DFT-r2SCAN gives rock-salt LaN (remark: doubtful: so small a gap may close between the k-points) a calculated band gap of 0.0 eV.
PBE+D3(BJ) gives MoVS4 (P-6m2) (-1.6% biaxial strain in the (0001) plane) a lattice constant a of 3.094 Å, a unit-cell parameter c of 11.89 Å, a density of 4.633 g/cc, an average nearest-neighbour interatomic distance of 2.358 Å, a minimum first-shell distance around S of 2.329 Å and a maximum distance from S to its first-shell neighbors of 2.387 Å.
DFT-PBEsol gives TiWCo2 (P4/mmm) a density of 11.52 g/cc, an average nearest-neighbour interatomic distance of 2.562 Å, a lattice constant a of 2.700 Å, a unit-cell parameter c of 6.909 Å and a mean bond length between the Co site and its 13 nearest neighbours of 2.675 Å.
DFT-PBEsol gives Ni4FeNd (P-6m2, #187) (uniaxial strain ε = -2.4% along [0001]) a mean atomic volume of 13 A^3/atom.
LAK predicts that Nb2SrPbO6 (P4/mmm, #123) (with the lattice vectors of BaSrNb2O6) has a near-Fermi-level density of states (DOS, window half-width ≈ 0.2 eV) of 0.320 states/eV per atom.
GW (G₀W₀@PBE) predicts that GeSiO4 (Cmmm) (-0.8% uniaxial strain along [100]) has a calculated band gap of 5.6 eV.
Experiment gives ZnO (Fm-3m) a bulk modulus of 194 GPa (powder, 300 K, high-pressure X-ray diffraction). PBE+U predicts that rock-salt ZnO (Fm-3m, #225) has a bulk modulus K of 169 GPa.
DFT (LDA) gives Ti2ZrSr3O9 (P-3m1, #164) (uniaxial strain ε = -1.5% along [0001]) an average transverse strain of 0.431 %.
SevenNet-l3i5 (machine-learned potential) gives HfAl4C4 (P-3m1, #164) a bulk modulus K of 175 GPa.
rVV10 gives Al4B4N7As (Pm, #6) a density of 2.673 g/cc, an average nearest-neighbour interatomic distance of 1.605 Å, a lattice constant a of 6.986 Å, a b-axis length of 2.896 Å, a unit-cell parameter c of 9.969 Å and a ∠(a, c) of the conventional cell of 93.36 °.
DFT (LDA) predicts that MgGeSn2N4 (I-4, #82) has a mean atomic volume of 14 A^3/atom.
DFT-PBEsol gives Pb2GeSiO8 (Cmm2) (on the lattice of Sn2GeSiO8) an average nearest-neighbour interatomic distance of 1.846 Å and a mean bond length between the Pb site and its 6 nearest neighbours of 2.093 Å.
PET-OMat-S (machine-learned potential) predicts that NiCoC2O6 (R-3) has a wavenumber of the lowest-lying optical phonon at the Brillouin zone centre (negative if imaginary) of 196.6 cm^-1.
DFT-PBE gives Na2S (P63/mmc, #194) (pressure: 8 GPa) a directional harmonic mean hole mass ⟨1/mh*⟩⁻¹ of 0.560 mₑ.
In the lab, AlN (F-43m) shows a highest zone-centre phonon of 646 cm⁻¹ (film, infrared spectroscopic ellipsometry). DFT-PBE predicts that wurtzite AlN (P63mc) (remark: without LO-TO splitting) has a highest optical phonon frequency at Γ of 708 cm^-1.
GFN1-xTB (tight binding) predicts that Si7C (Amm2, #38) ((001)-plane biaxial strain: -1.2%) has a mean atomic volume of 19 A^3/atom.
Experiment gives WCa3O6 (P21/c) at ambient pressure a band gap of 3.6 eV (powder, diffuse reflectance). GLLB-SC gives WCa3O6 (R-3, #148) (pressure: 8 GPa) a calculated band gap of 5.9 eV.
In the lab, unstrained WSe2 (P63/mmc) shows a volume of 20.15 Å³/atom (diffraction). MACE-MPA-0+D3(BJ) (machine-learned potential) gives 2H-WSe2 ((0001)-plane biaxial strain: -4.5%) a mean atomic volume of 19 A^3/atom.
DFT-PBEsol predicts that ZnCdF4 (Cmmm, #65) (uniaxial strain ε = -3% along [100]) has a total energy per atom referenced to zero strain of 4.589 meV per atom and a stress along the uniaxial loading direction (positive for tension) of -3.281 GPa.
DFT-PBEsol predicts that Al4As3Sb (Cm, #8) has a mean atomic volume of 24 A^3/atom.
DFT-PBEsol predicts that ScIn3O6 (R3) has an effective mass of electrons of 0.27 mₑ.
MACE-MPA-0 (machine-learned potential) gives Zn6MnV (P4/mmm, #123) ((001)-plane biaxial strain: -0.8%) a total energy per atom referenced to zero strain of 0.767 meV per atom and a direction-averaged in-plane stress σip (positive for tension) of -1.107 GPa.
DFT-PBEsol gives Ga5As3Sb2 (Cm, #8) a minimum first-shell distance around Sb of 2.602 Å and a maximum distance from Sb to its first-shell neighbors of 2.641 Å.
PBE+D3 predicts that GaIn3As4 (P-43m, #215) (uniaxial strain ε = +0.8% along [111]) has a mean atomic volume of 27 A^3/atom.
DFT-PBEsol gives Cd4SeTe3 (P3m1) (-1% biaxial strain in the (0001) plane) (remark: doubtful: the gap is so narrow that the bands may be inverted) an effective mass of electrons of 0.05 mₑ.
DFT-PBEsol gives Sc2AsPO8 (I-4m2, #119) ((001)-plane biaxial strain: -1.5%) a calculated band gap of 4.1 eV.
PBE0 gives RbO4I (F-43m, #216) a calculated minimum direct band gap of 4.689 eV.
DFT-PBE gives PtCr3N (Pm-3m, #221) (alternating spin-up and spin-down (111) planes) a mean atomic volume of 12 A^3/atom.
When Cu (Fm-3m) is measured, the Debye temperature is 340 K (approximate value). MACE-MPA-0 (machine-learned potential) gives Cu (Fm-3m) a ΘD (elastic) of 333.5 K.
As measured, Mg0.5Zn0.5O (alloy) has a band gap of 4.5 eV (film, metastable solid solution). HSE06@PBE gives ZnMgO2 (Cm, #8) (+1.5% equibiaxial strain in (001), other strain components zero) a calculated band gap of 3.6 eV.
rigid-ion Morse (force field) predicts that Ti2SiGeO8 (Imm2) has a Hill shear modulus of 137.5 GPa, a VRH-averaged elastic modulus E of 349.1 GPa, a ν (Hill average) of 0.270, a longitudinal wave velocity of the polycrystalline aggregate of 9.692 km/s, a shear sound speed (polycrystalline) of 5.444 km/s and a ΘD (elastic) of 846.3 K.
r²SCAN+D3(BJ) gives Ga3P2As (P3m1, #156) (remark: without LO-TO splitting) a highest optical phonon frequency at Γ of 380 cm^-1.